Computed values

formula; symmetry; experimental value; method; remark; result
IrLaCsO₆; #149; -; DFT (PBE); -; "largest atom-resolved magnetic moment 0.34 μB; μ_0M_s 0.00 T; ferromagnetic stabilization energy relative to the lowest competing magnetic order -3 meV per magnetic atom"
NiWN2; P63/mmc; -; r2SCAN meta-GGA; -; "largest atom-resolved magnetic moment 1.37 μB; μ_0M_s 0.00 T; Fermi-level spin polarization magnitude 0.0 %; ferromagnetic stabilization energy relative to the lowest competing magnetic order -93 meV per magnetic atom"
MnNaF₄; #12; MnNaF4 (P21/c): ordered moment 3.52 μB (for Mn, at a low temperature, by neutron diffraction, on a powder); HSE06 hybrid DFT; -; "largest atom-resolved magnetic moment 3.25 μB; μ_0M_s 0.58 T; ferromagnetic stabilization energy relative to the lowest competing magnetic order 0.0 meV per magnetic atom"
Mn2FeO4; C2/c; Mn2FeO4 (spinel): saturation moment per atom 0.221 μB; r2SCAN meta-GGA; -; "largest atom-resolved magnetic moment 3.84 μB; μ_0M_s 0.61 T; ferromagnetic stabilization energy relative to the lowest competing magnetic order -177 meV per magnetic atom"
Ag2ReBr6; R-3; -; r2SCAN+rVV10; -; "largest atom-resolved magnetic moment 1.90 μB; μ_0M_s 0.00 T; ferromagnetic stabilization energy relative to the lowest competing magnetic order -26 meV per magnetic atom"
UNiS₃; #62; -; r2SCAN meta-GGA; -; "largest atom-resolved magnetic moment 1.92 μB; μ_0M_s 0.25 T; Fermi-level spin polarization magnitude 72 %; ferromagnetic stabilization energy relative to the lowest competing magnetic order 5 meV per magnetic atom"
Au₃Fe₄NaO₁₂; #9; -; r2SCAN meta-GGA; -; "largest atom-resolved magnetic moment 3.71 μB; μ_0M_s 0.00 T; Fermi-level spin polarization magnitude 93 %; ferromagnetic stabilization energy relative to the lowest competing magnetic order -10.2 meV per magnetic atom"
Hg₁₃Mn₂Li₂O₃; #10; -; r2SCAN meta-GGA; -; "largest atom-resolved magnetic moment 3.98 μB; μ_0M_s 0.00 T; Fermi-level spin polarization magnitude 1 %; ferromagnetic stabilization energy relative to the lowest competing magnetic order -48 meV per magnetic atom"
Sc₄GdN₅; #12; -; r2SCAN meta-GGA; -; "largest atom-resolved magnetic moment 6.86 μB; μ_0M_s 0.67 T; ferromagnetic stabilization energy relative to the lowest competing magnetic order 0.0 meV per magnetic atom"
TiCoH6; F-43m; -; r2SCAN meta-GGA; -; "largest atom-resolved magnetic moment 0.29 μB; μ_0M_s 0.00 T; Fermi-level spin polarization magnitude 0.0 %; ferromagnetic stabilization energy relative to the lowest competing magnetic order -6 meV per magnetic atom"
Co₃Li₂I₈; #166; -; r2SCAN+U; -; "largest atom-resolved magnetic moment 2.64 μB; μ_0M_s 0.00 T; ferromagnetic stabilization energy relative to the lowest competing magnetic order -3 meV per magnetic atom"
Cr₃Se₃Br₂Cl; #157; -; r2SCAN+rVV10; -; "largest atom-resolved magnetic moment 2.94 μB; μ_0M_s 0.51 T; ferromagnetic stabilization energy relative to the lowest competing magnetic order 1 meV per magnetic atom"
Fe₂Mn₃Li₂O₁₀; #8; -; r2SCAN+U; -; "largest atom-resolved magnetic moment 3.92 μB; μ_0M_s 0.00 T; ferromagnetic stabilization energy relative to the lowest competing magnetic order -68 meV per magnetic atom"
CoLaN; #63; -; r2SCAN meta-GGA; -; "largest atom-resolved magnetic moment 1.63 μB; μ_0M_s 0.00 T; Fermi-level spin polarization magnitude 0.0 %; ferromagnetic stabilization energy relative to the lowest competing magnetic order -29 meV per magnetic atom"
CaMn2Sb2; P4mm; CaMn2Sb2 (trigonal CaAl2Si2-type, P-3m1): ordered moment 2.8 μB (for Mn, neutron diffraction); r2SCAN meta-GGA; -; "largest atom-resolved magnetic moment 4.11 μB; μ_0M_s 0.00 T; ferromagnetic stabilization energy relative to the lowest competing magnetic order -278.4 meV per magnetic atom"
α-manganese arsenide; -; ordered moment 3.5 μB (NiAs type, powder, for Mn, 130 K, magnetic form factor extrapolated to zero scattering vector, neutron diffraction), saturation magnetisation 0.842 T (298 K); r2SCAN meta-GGA; -; "largest atom-resolved magnetic moment 3.73 μB; μ_0M_s 1.23 T; Fermi-level spin polarization magnitude 8 %; ferromagnetic stabilization energy relative to the lowest competing magnetic order 71 meV per magnetic atom"
Pd₂AgF₆; #136; -; r2SCAN meta-GGA; -; "largest atom-resolved magnetic moment 1.30 μB; μ_0M_s 0.09 T; Fermi-level spin polarization magnitude 100 %; ferromagnetic stabilization energy relative to the lowest competing magnetic order -68.3 meV per magnetic atom"
ordered GdMg₀.₅Hg₀.₅; #225; -; r2SCAN meta-GGA; -; "largest atom-resolved magnetic moment 7.39 μB; μ_0M_s 1.72 T; Fermi-level spin polarization magnitude 2 %; ferromagnetic stabilization energy relative to the lowest competing magnetic order 15 meV per magnetic atom"
MgCu₂O₃; #59; ordered moment 0.32 μB (for Cu, very low temperature); r2SCAN meta-GGA; -; "largest atom-resolved magnetic moment 0.56 μB; μ_0M_s 0.00 T; ferromagnetic stabilization energy relative to the lowest competing magnetic order -115.3 meV per magnetic atom"
MnGe₄Te₅; #8; -; r2SCAN meta-GGA; -; "largest atom-resolved magnetic moment 4.43 μB; μ_0M_s 0.00 T; ferromagnetic stabilization energy relative to the lowest competing magnetic order -34 meV per magnetic atom"
VSi2O2N2; P-3m1; -; r2SCAN+rVV10; -; "largest atom-resolved magnetic moment 2.00 μB; μ_0M_s 0.00 T; ferromagnetic stabilization energy relative to the lowest competing magnetic order -452 meV per magnetic atom"
VKHCl₂; #63; -; r2SCAN+U+rVV10; -; "largest atom-resolved magnetic moment 1.88 μB; μ_0M_s 0.00 T; ferromagnetic stabilization energy relative to the lowest competing magnetic order -209 meV per magnetic atom"
MoSiN₂; #122; -; r2SCANh; -; "largest atom-resolved magnetic moment 1.58 μB; μ_0M_s 0.00 T"
V₅LiO₈; #166; -; r2SCAN meta-GGA; -; "largest atom-resolved magnetic moment 1.53 μB; μ_0M_s 0.00 T; ferromagnetic stabilization energy relative to the lowest competing magnetic order -36.4 meV per magnetic atom"
Mn₃NiMg₂O₈; #12; -; r2SCAN meta-GGA; -; "largest atom-resolved magnetic moment 3.28 μB; μ_0M_s 0.72 T; ferromagnetic stabilization energy relative to the lowest competing magnetic order -14.4 meV per magnetic atom"
GdRbTe₄; #125; -; r2SCAN+rVV10; -; "largest atom-resolved magnetic moment 7.07 μB; μ_0M_s 0.00 T; ferromagnetic stabilization energy relative to the lowest competing magnetic order -3 meV per magnetic atom"
CsNiICl2; P4/mmm; -; r2SCAN+U+rVV10; -; "largest atom-resolved magnetic moment 1.62 μB; μ_0M_s 0.00 T; ferromagnetic stabilization energy relative to the lowest competing magnetic order -128 meV per magnetic atom"
CuTlCs₂F₆; #225; -; HSE06+D3; -; "largest atom-resolved magnetic moment 1.23 μB; μ_0M_s 0.00 T"
AlCo₂B₂; #65; -; r2SCAN meta-GGA; -; "largest atom-resolved magnetic moment 0.52 μB; μ_0M_s 0.00 T; Fermi-level spin polarization magnitude 0.0 %; ferromagnetic stabilization energy relative to the lowest competing magnetic order -4 meV per magnetic atom"
TiPaAsH; #129; -; r2SCAN meta-GGA; the magnetic order is undecided; "largest atom-resolved magnetic moment 0.87 μB; μ_0M_s 0.30 T; Fermi-level spin polarization magnitude 48 %; ferromagnetic stabilization energy relative to the lowest competing magnetic order -1 meV per magnetic atom"
rutile-type palladium(II) fluoride; -; -; r2SCAN meta-GGA; -; "largest atom-resolved magnetic moment 1.33 μB; μ_0M_s 0.00 T; ferromagnetic stabilization energy relative to the lowest competing magnetic order -121.2 meV per magnetic atom"
Al₄Gd₃Eu; #139; -; DFT (PBE); -; "largest atom-resolved magnetic moment 7.08 μB; μ_0M_s 0.02 T; Fermi-level spin polarization magnitude 23 %; ferromagnetic stabilization energy relative to the lowest competing magnetic order -12 meV per magnetic atom"